Calculated properties

1. ScGeTe (P4/nmm): v2-sregTM density of states within about 0.2 eV of the Fermi level 0.464 states/eV per atom
2. SrAl (Cmcm), point defect V(Al)[0] (10-fold site), Al-rich environment, 32 atoms per supercell: rMS-RPBEl (remark: doubtful: it includes the strain energy of another functional's geometry) formation energy 1.02 eV
3. TiCo2Sn (P4/mmm): DFT-PBEsol density of states within about 0.2 eV of the Fermi level 0.770 states/eV per atom, mean Fermi velocity 1.956 10⁵ m/s, spin polarisation near the Fermi level -29.21 %, largest spin moment on one atom 0.740 μB [experiment: TiCo2Sn (Fm-3m): ordered moment 1.03 μB (for Co, Moment per Co)]
4. Mg9Si5 (P63/m), point defect Bi(Si) (site 3 of 3), 1 of 10 replaced: AM05 density of states within about 0.4 eV of the Fermi level 0.226 states/eV per atom
5. ordered LiGaSe0.5S1.5 (C2): PET-MAD-S 1.6+D3(BJ) (machine-learned potential) shear modulus (Hill average) 22.72 GPa, Young's modulus (Hill average) 58.59 GPa, highest zone-centre vibration of the computed cell 394.6 cm⁻¹, energy of mixing from LiGaS2 and LiGaSe2 in the I-42d structure 2.802 meV/atom, Poisson's ratio (Hill average) 0.290, longitudinal speed of sound in a polycrystal 4.786 km/s
6. TaAl (11-20) surface (P63/mmc), film thickness 8.7 Å: r²SCAN+SOC (remark: doubtful: it includes the strain energy of another functional's geometry) surface energy 2.29 J/m²
7. Ta5Te2, two-dimensional structure: DFT (LDA) work function 3.99 eV
8. Cd6S5Se (C222), point defect Se(S)[0] (site 2 of 3), simulation box of 24 atoms: DFT-r2SCAN mean outward shift of the defect site's first shell of neighbours 0.080 Å, largest shift of a host atom 0.085 Å
9. delta-AuSn (P63/mmc), point defect W(Au), 1 of 16 replaced: DFT-r2SCAN density of states within about 0.4 eV of the Fermi level 0.421 states/eV per atom
10. Cs4CuAgAs2 (C2/m): DFT-HSE06 formation energy -0.40 eV per atom
11. ordered Mg0.8Zn0.2Ag (P4/mmm): PET-OMat-S (machine-learned potential) lowest optical phonon at the zone centre (negative if imaginary) 50.54 cm⁻¹
12. NaLa2FeO6 (R-3): vdW-DF-cx largest spin moment on one atom 2.294 μB
13. TiCl2 (Fmm2): HSE06+D3 lattice constant a 3.222 Å, lattice constant b 12.81 Å, lattice constant c 5.568 Å, density 3.434 g/cm³, mean distance to the nearest neighbour 2.433 Å, mean spacing of the layers 6.404 Å [experiment: TiCl2 (C6, P-3m1): density 3.13 g/cm³]
14. SrIrZnSn (11-20) surface (R3m), film thickness 8.8 Å: mBEEF (remark: doubtful: it includes the strain energy of another functional's geometry) surface energy 0.96 J/m²
15. In3AsS3 (010) surface (Cm), film thickness 4.0 Å: DFT-HSE06 mean distance to the nearest neighbour 2.486 Å, distance between the film's outermost nuclei 3.118 Å, shortest distance between two atoms 2.357 Å
16. K2OsO2Cl4 (I4/mmm), (101) surface, 16.3 Å film: DFT-r2SCAN electron affinity 4.36 eV